First-principles data

compound & symmetry & case & theory & result & observed \\
\hline
Pd$_2$SrGe$_2$ & I4/mmm, No. 139 & - & DFT (r2SCAN) & calculated E$_g$ 0.00 eV & band gap = 0 eV (a metal, no gap) \\
RuCa$_3$NaO$_6$ & R$\bar{3}$c, No. 167 & - & DFT (r2SCAN) & net magnetization 0.00 μB per atom & - \\
Bi$_3$Ti$_3$Cs & Immm, No. 71 & j: 0.1, double counting: fixed, bands: pbesol, kelvin: 600 & PBEsol+DMFT at 600 K with J = 0.1 eV and a fixed double counting & magnetic-ion PDOS normalized to the total DOS at the poorer DMFT gap edge (0 when the gap is absent or determined by a wide band) 0.00 % & - \\
Ti$_5$Ca$_2$O$_{12}$ & P$\bar{1}$, No. 2 & - & DFT (r2SCAN) & formation energy -3.31 eV atom⁻¹ & - \\
Cs5InTe4 & P-42m & - & r²SCAN+rVV10 & mass density 3.98 g/cm^3; atomization energy per atom 2.52 eV atom⁻¹ & - \\
TaMgO$_3$ & P$\bar{1}$, No. 2 & - & DFT (r2SCAN) & mass density 7.60 g/cm^3; energy above the lowest-energy combination of other phases 101 meV/atom; atomization energy per atom 6.53 eV atom⁻¹ & - \\
Hg$_2$AgPu$_5$ & I4/mmm, No. 139 & - & DFT (r2SCAN) & mass density 13.67 g/cm^3; energy above the lowest-energy combination of other phases -12 meV/atom; atomization energy per atom 2.73 eV atom⁻¹; density of states at the Fermi level 1.63 per eV per atom & - \\
Ni$_4$Mn$_2$Ca$_3$As$_6$ & I4/mmm, No. 139 & - & DFT (r2SCAN) & net magnetization 0.00 μB per atom & - \\
CaHg2F6 & P-31m & - & hybrid DFT (HSE06) & calculated minimum vertical gap between the valence and conduction bands 4.36 eV; calculated SOC-corrected band gap 3.83 eV & - \\
ordered CrMn$_2$Ge$_{0.5}$Si$_{0.5}$C & I$\bar{4}$2m, No. 121 & - & DFT (r2SCAN) & bulk modulus 137 GPa & - \\
Cr$_2$NiBeO$_5$ & Pbam, No. 55 & - & DFT (r2SCAN) & mass density 4.95 g/cm^3; energy above the lowest-energy combination of other phases 37 meV/atom; atomization energy per atom 5.54 eV atom⁻¹ & - \\
YAu2InSe5 & P-1 & - & r²SCAN+rVV10 & mass density 6.62 g/cm^3; energy above the lowest-energy combination of other phases 45 meV/atom; atomization energy per atom 3.92 eV atom⁻¹; density of states at the Fermi level 0.06 per eV per atom & - \\